DFT results

In the lab, bulk Sn2S3 (Pnma) shows a band gap of 1.09 eV. We ran HSE06@PBE on an ottemannite tin sesquisulfide(010) slab in Pnma, No. 62 (5.7 Å thick film) and found that its computed band-gap energy is 2.4 eV.
We ran r2SCAN on the (110) surface of NdB6 in Pm-3m (5.8 Å film) and found that its computed band-gap energy is 0.0 eV.
When the (100) facet of MgHg₂Te₃ (magnesium mercury telluride) in I-4m2, No. 119 (4.6 Å thick film) is calculated with r2SCAN, the computed band-gap energy is 1.7 eV.
In experiments on bulk Li2ZrO3 (C2/c), the smallest direct gap is 5.5 eV (powder, UV-vis diffuse reflectance). When a m-lithium zirconate(010) slab (4.5 Å thick film) is calculated with PBEsol, the computed band-gap energy is 1.7 eV.